δ-MoN [P6₃mc] was studied in PBE, where its elastic stiffness c33 equals 728 GPa, its elastic stiffness c44 equals 252 GPa and its elastic stiffness c66 equals 175 GPa.
When FeSi (P213) is measured, the C44 is 125.2 GPa (single crystal, 300 K). Within r2SCAN, ε-FeSi [P2₁3] is found to have an elastic stiffness c33 of 367 GPa, an elastic stiffness c44 of 139 GPa and an elastic stiffness c66 of 139 GPa.
CrLiGe₂O₆ [P2₁/c] was studied in BEEF-vdW, where its elastic stiffness c33 equals 146 GPa, its elastic stiffness c44 equals 55.6 GPa and its elastic stiffness c66 equals 63.9 GPa.
L12 Al₃Sc was studied in HSE06, where its elastic stiffness c33 equals 196 GPa, its elastic stiffness c44 equals 76.7 GPa and its elastic stiffness c66 equals 76.7 GPa.
Within HSE06+D3, Na3Li(SO4)2·6H2O [R3c] is found to have an elastic stiffness c33 of 61.7 GPa, an elastic stiffness c44 of 15.7 GPa and an elastic stiffness c66 of 18.0 GPa.
When KCl (Fm-3m) is measured, the C44 is 6.2 GPa (rock-salt, single crystal, 293 K). rock-salt KCl [Fm3̄m] was studied in rVV10, where its elastic stiffness c33 equals 52.5 GPa, its elastic stiffness c44 equals 6.1 GPa and its elastic stiffness c66 equals 6.1 GPa.
Experiment gives GaAgSe2 (I-42d) a C33 of 70.7 GPa (inelastic neutron scattering), a C44 of 21.2 GPa (inelastic neutron scattering) and a C66 of 24.7 GPa (inelastic neutron scattering). chalcopyrite GaAgSe₂ [I4̄2d] was studied in BLYP, where its elastic stiffness c33 equals 53.1 GPa, its elastic stiffness c44 equals 23.7 GPa and its elastic stiffness c66 equals 24.0 GPa.
paraelectric CsH₂PO₄ was studied in r2SCAN+D3, where its elastic stiffness c33 equals 41.3 GPa, its elastic stiffness c44 equals 10.1 GPa and its elastic stiffness c66 equals 10.5 GPa.
A-La₂O₃ was studied in B3LYP, where its elastic stiffness c33 equals 137 GPa, its elastic stiffness c44 equals 56.3 GPa and its elastic stiffness c66 equals 41.8 GPa.
Mn₂Al₃Si₃O₁₄H₃ [P2₁/m] was studied in RPBE, where its elastic stiffness c33 equals 224 GPa, its elastic stiffness c44 equals 43.2 GPa and its elastic stiffness c66 equals 79.3 GPa.
Within revTPSS, Ta2AlC MAX phase [P63/mmc] is found to have an elastic stiffness c33 of 347 GPa, an elastic stiffness c44 of 164 GPa and an elastic stiffness c66 of 118 GPa.
Within vdW-DF-cx, In₂SrAs₂ [P6₃/mmc] is found to have an elastic stiffness c33 of 87.6 GPa, an elastic stiffness c44 of 27.3 GPa and an elastic stiffness c66 of 31.5 GPa.
In the lab, AlLaO3 (R-3c) shows a C33 of 411 GPa (Brillouin scattering and ultrasound), a C44 of 121 GPa (Brillouin scattering and ultrasound) and a C66 of 93 GPa (Brillouin scattering and ultrasound). Within vdW-DF3-opt2, rhombohedral perovskite AlLaO₃ is found to have an elastic stiffness c33 of 389 GPa, an elastic stiffness c44 of 115 GPa and an elastic stiffness c66 of 90.8 GPa.
Within vdW-DF3-opt2, post-perovskite IrCaO₃ is found to have an elastic stiffness c33 of 345 GPa, an elastic stiffness c44 of 66.4 GPa and an elastic stiffness c66 of 75.1 GPa.
Within r2SCAN, scheelite ZrGeO₄ is found to have an elastic stiffness c33 of 320 GPa, an elastic stiffness c44 of 79.4 GPa and an elastic stiffness c66 of 108 GPa.
When NaI (Fm-3m) is measured, the C44 is 7.37 GPa (single crystal, 293 K, ultrasonic). Within optB86b-vdW, rock-salt NaI is found to have an elastic stiffness c33 of 37.6 GPa, an elastic stiffness c44 of 7.5 GPa and an elastic stiffness c66 of 7.5 GPa.